* SrSi2 (space group Pnma): PET-OMAD-S (machine-learned potential) Debye temperature derived from elastic moduli 297.5 K [measured: SrSi2 (P4332): Debye temperature = 380 K (polycrystal, from elastic constants, quoted from Hashimoto et al.)]